DFT results

HSEsol predicts that tetragonal BaAu2S2 (#141) has a calculated minimum vertical gap between the valence and conduction bands of 2.36 eV, a theoretical density of 7.56 g/cm3 and an energy above the lowest-energy combination of other phases of -55 meV atom⁻¹. Experiment gives it a band gap of 2.49 eV. HSE06+D3 predicts that orthorhombic indium oxyhydroxide (#31) has a calculated minimum vertical gap between the valence and conduction bands of 3.71 eV, a calculated band-gap energy (incl. SOC) of 3.71 eV, a theoretical density of 6.26 g/cm3 and an energy above the lowest-energy combination of other phases of -4 meV atom⁻¹. Experimentally, InO(OH) (Pmn21) has an optical gap of 3.7 eV (at an unstated temperature, by diffuse reflectance, on a powder) and a density of 6.25 g/cm³ (X-ray density). HSE06 gives rhombohedral HgCdTe2 (#160) a calculated minimum vertical gap between the valence and conduction bands of 0.54 eV, a theoretical density of 6.68 g/cm3 and an energy above the lowest-energy combination of other phases of 3 meV atom⁻¹. HSE06 gives Sc2Ti2O7 (Fd-3m) a calculated minimum vertical gap between the valence and conduction bands of 3.98 eV. HSE06 gives monoclinic Ag2InAlSe2S2 (#5) a calculated minimum vertical gap between the valence and conduction bands of 1.96 eV, a theoretical density of 4.87 g/cm3 and an energy above the lowest-energy combination of other phases of 37 meV atom⁻¹. HSE06 predicts that orthorhombic Cu2HgSiS4 (#31) has a calculated minimum vertical gap between the valence and conduction bands of 1.64 eV and a calculated band-gap energy (incl. SOC) of 1.64 eV. HSE06 gives tetragonal BeCdSn2P4 (#82) a calculated minimum vertical gap between the valence and conduction bands of 1.61 eV, a theoretical density of 4.47 g/cm3 and an energy above the lowest-energy combination of other phases of 35 meV atom⁻¹. HSE06 gives Ba2ThS4 (Pbam) a calculated minimum vertical gap between the valence and conduction bands of 3.38 eV. r2SCANh predicts that Na3LaO3 (Pm-3m) has a calculated minimum vertical gap between the valence and conduction bands of 2.08 eV, a calculated band-gap energy (incl. SOC) of 1.95 eV, a theoretical density of 3.71 g/cm3 and an energy above the lowest-energy combination of other phases of 27 meV atom⁻¹. HSE06 predicts that Ag2CdSnTe3Se (Cm) has a calculated minimum vertical gap between the valence and conduction bands of 0.57 eV. r2SCAN+U predicts that double perovskite barium nickel tungstate has a calculated minimum vertical gap between the valence and conduction bands of 3.70 eV. Experimentally, it has a band gap of 3.2 eV (powder, UV-visible diffuse reflectance). HSE06 predicts that rhombohedral In4Se3S (#160) has a calculated minimum vertical gap between the valence and conduction bands of 1.28 eV. HSE06 predicts that Mg2SnSe4 (Pnma) has a calculated minimum vertical gap between the valence and conduction bands of 2.37 eV. HSEsol gives orthorhombic CsErZnTe3 (#63) (remark: 4f levels left out) a calculated minimum vertical gap between the valence and conduction bands of 2.03 eV and a calculated band-gap energy (incl. SOC) of 1.76 eV. Experimentally, CsErZnTe3 (Cmcm) has a band gap of 2.12 eV (orthorhombic, approximate). HSE06 gives rhombohedral Ca3GeN3 (#148) a calculated minimum vertical gap between the valence and conduction bands of 1.67 eV. HSE06 predicts that monoclinic BeSnAsP (#9) has a calculated minimum vertical gap between the valence and conduction bands of 1.54 eV, a theoretical density of 4.65 g/cm3 and an energy above the lowest-energy combination of other phases of 10 meV atom⁻¹.